Simulation summary

Ni3CdCs4F12 (space group R-3m) / WC (remark: doubtful) / electron effective mass m*: 6.96 m_0
PbHfCSn (space group R3m), at p = 1 GPa / GGA-PBEsol / density of states within about 0.2 eV of the Fermi energy: 0.605 states/eV per atom / average electron speed at the Fermi level: 5.294 10⁵ m/s
AlGaN2 (space group P3m1) / PET-OMAD-S (machine-learned potential) (remark: without LO-TO splitting) / highest-frequency Γ mode without LO–TO splitting: 692 cm-1
ScYAl2O6 (space group P4/mmm), at 20 GPa / GGA-PBEsol / cell volume per atom: 8.9 A^3/atom
Ni2Ge (space group P63/mmc) / revPBE / density of states within about 0.2 eV of the Fermi energy: 0.647 states/eV per atom
SnGe2Se3 (space group Cm) / PET-OMAD-S (machine-learned potential) / cell volume per atom: 23.4 A^3/atom
hexagonal Sb2Te, (0001) in-plane biaxial strain of -0.5% / PBE+D3(BJ) / a: 4.285 Å / unit cell dimension c: 17.30 Å / crystal density: 6.719 g/cc / avg. NN distance r_NN: 2.987 Å / minimum first-shell distance around Te: 3.010 Å / longest Te–X distance (X = first-shell neighbor): 3.397 Å [experiment: unstrained Sb2Te (P-3m1): a = 4.272, c = 17.633 Å]
SnGe2S2O4 (space group P1) / HSE06@PBE / theoretical E_g: 2.94 eV
Y2O3 (space group R-3), at p = 2 GPa / SevenNet-0 (machine-learned potential) / ΔH relative to R-3c: 74.51 meV atom⁻¹
Zr2CaBaO6 (space group P4/mmm), at the lattice parameters of BaSrZr2O6 / r²SCAN0 / theoretical E_g: 5.90 eV
Au (space group Fm-3m) / CHGNet 0.3.0 (machine-learned potential) / G_VRH: 7.72 GPa / E_Hill: 22.63 GPa / elastic stiffness constant C11: 115.3 GPa / elastic stiffness constant C12: 103.4 GPa / elastic stiffness constant C44: 9.18 GPa / Hill-averaged Poisson ratio: 0.465 [experiment: shear modulus = 28.5 GPa (polycrystal, hard-drawn), Young's modulus = 77 GPa (298 K, commercially pure), C11 = 192.5 GPa (single crystal), C12 = 157 GPa (fcc), C44 = 42 GPa (fcc), Poisson's ratio = 0.42 (fcc, as drawn)]
Al2CoTa (space group P4/mmm) / GGA-PBEsol (remark: doubtful) / magnetization M: 0.07 μB/atom
Sn2ZrPb3O9 (space group Pmm2), (001) in-plane biaxial strain of +0.5% / r²SCAN / electron effective mass m*: 0.40 m_0
A15 Nb3Si / PW91 / G_VRH: 79.20 GPa / E_Hill: 207.7 GPa / elastic stiffness constant C11: 324.4 GPa / elastic stiffness constant C12: 112.5 GPa / elastic stiffness constant C44: 65.09 GPa / Hill-averaged Poisson ratio: 0.311
L12 Ir3Sc (space group Pm-3m) / r²SCAN / density of states within about 0.2 eV of the Fermi energy: 0.980 states/eV per atom / average electron speed at the Fermi level: 4.218 10⁵ m/s
MoTi2N3 (space group I4/mmm) / PET-MAD-S 1.6 (machine-learned potential) (remark: without LO-TO splitting) / highest-frequency Γ mode without LO–TO splitting: 572 cm-1